Simulation summary

| Formula | Symmetry | Case | Method | Remark | Result | experiment |
|---|---|---|---|---|---|---|
| CaP4 | P21/c | - | PBEsol | - | softest optical mode frequency at q = 0 (negative if unstable) 70.71 1/cm | - |
| rhombohedral CuAlSeTe | #160 | - | WC | - | N(E) within ~0.2 eV of E_F 0.217 states/eV per atom; mean magnitude of the group velocity on the Fermi surface 3.283 10⁵ m/s | - |
| tetragonal LiAgPbN2 | #115 | - | LDA | doubtful: it includes the strain energy of another functional's geometry | formation energy from the elements 0.48 eV atom⁻¹ | - |
| CuAu-type CuGaS2 | - | - | DD-RSH-CAM | - | calculated bandgap energy 2.11 eV | CuGaS2 (chalcopyrite, I-42d): band gap 2.43 eV (300 K) |
| tetragonal Hf5Bi4 | #87 | +0.8% biaxial strain in the (001) plane | MACE-MPA-0 (machine-learned potential) | - | strain energy 0.947 meV atom⁻¹; average in-plane normal stress (+ tensile, − compressive) 0.727 GPa | - |
| monoclinic Bi3RuMn2O9 | #12 | - | r2SCAN | - | formation energy from the elements -1.39 eV atom⁻¹ | - |
| SrTlB2O6 | R-3 | - | PBEsol | - | N(E) within ~0.2 eV of E_F 0.483 states/eV per atom | - |
| CoNi3TaGe | P3m1 | - | MACE-MPA-0 (machine-learned potential) | without LO-TO splitting | ω_max(Γ) 286 1/cm | - |
| tetragonal CoCu6Al | #123 | - | PET-OMat-S (machine-learned potential) | - | arithmetic mean of the Voigt and Reuss shear moduli 57.02 GPa; E_VRH 150.8 GPa; ν_VRH 0.323; longitudinal wave velocity of the polycrystalline aggregate 5.174 km s⁻¹; transverse acoustic velocity v_T in polycrystalline form 2.649 km s⁻¹; θ_D from the mean sound velocity 386.6 K | - |
| triclinic CuFeBr2I2 | #1 | +1% biaxial strain in the (001) plane | GW (G0W0@r2SCAN) | - | calculated bandgap energy 1.96 eV | - |
| cubic LiAu2Al | #225 | on the lattice of ZrAu2Al | PBEsol | - | C44 28.35 GPa; ν_VRH 0.315; longitudinal wave velocity of the polycrystalline aggregate 2.558 km s⁻¹; transverse acoustic velocity v_T in polycrystalline form 1.330 km s⁻¹; θ_D from the mean sound velocity 169.8 K | - |
| triclinic C4H4Cl2 | #2 | - | r2SCAN+D3(BJ) | doubtful | hole effective mass (harmonic mean over directions) 3.880 mₑ | - |
| monoclinic ordered La2Rh2Al0.5In0.5 | #12 | - | SevenNet-l3i5 (machine-learned potential) | without LO-TO splitting | ω_max(Γ) 331 1/cm | - |
| tetragonal LaTiAl2O6 | #123 | on the lattice of LaYAl2O6 | r2SCAN | - | magnetization M 0.10 μB per atom | - |
| tetragonal ordered CdGe0.5Si0.5As2 | #121 | - | PET-MAD-S 1.6 (machine-learned potential) | - | formation energy from the elements -0.11 eV atom⁻¹ | - |
| tetragonal AuBGeS4 | #82 | - | r2SCAN | - | θ_D from the mean sound velocity 198.3 K | - |
| orthorhombic YCrO3 | #62 | - | r2SCAN | not the ground state | volume 11.0 Å3/atom | - |
| β-PbO | Pbcm | +2% uniaxial strain along [010] | LDA | - | absorption edge at α = 10 μm⁻¹ 2.559 eV; reflectance (589 nm) 27.52 %; n(589 nm) 3.207; imaginary refractive index (589 nm) 0.012; n(193 nm) 1.725; imaginary refractive index (193 nm) 1.689 | unstrained PbO (Pbcm): refractive index 2.61 (mineral optics) |
| C2GeSi | R3m | at 8 GPa | r2SCAN+rVV10 | - | ΔV/V -6.950 % | - |
| triclinic C15H15N3O2 | #2 | at 4 GPa | rVV10 | - | hole effective mass (harmonic mean over directions) 2.240 mₑ | - |
| trigonal NbW3Se7Te | #156 | - | HSE06+D3(BJ) | - | calculated bandgap energy 0.00 eV | - |
| tetragonal La2Mg5Si3 | #99 | - | BEEF-vdW | - | N(E) within ~0.2 eV of E_F 0.432 states/eV per atom | - |
| PdAu2In6 | C2/m | C2/m order | r2SCAN | - | formation energy from the elements -0.37 eV atom⁻¹ | - |
| Pu2C3-type Y2C3 | - | +0.8% uniaxial strain along [001] | TM | - | N(E) within ~0.4 eV of E_F 0.347 states/eV per atom | - |